1. Pb3O2(SO4) (Cmcm, No. 63): r2SCAN+rVV10 energy of formation -1.46 eV per atom [experiment: Pb3O2(SO4) (P21/m): formation enthalpy -334.4 kcal/mol (298 K)]
2. Li2MnPt2 (I4/mmm, No. 139): DFT (r2SCAN) energy of formation -0.58 eV per atom
3. Li2CoBr2Cl2 (Pm): r2SCAN+rVV10 energy of formation -1.46 eV per atom
4. beta-Ta2N: DFT (r2SCAN) energy of formation -1.03 eV per atom [experiment: formation enthalpy -270.7 kJ/mol (298.15 K, combustion bomb calorimetry)]